{"formula": "CsIrTe₂", "sg": "P3̄m1", "xc": "PBEsol", "theoretical smallest direct gap [eV]": 1.128}
{"formula": "alpha-quartz SiO2", "sg": "P3221", "case": "at 8 GPa", "xc": "DD-RSH-CAM", "theoretical smallest direct gap [eV]": 11.40, "expt.": "SiO2 (P42/mnm) at ambient pressure: optical gap = 8.75 eV (single crystal, 290 K, optical absorption threshold)"}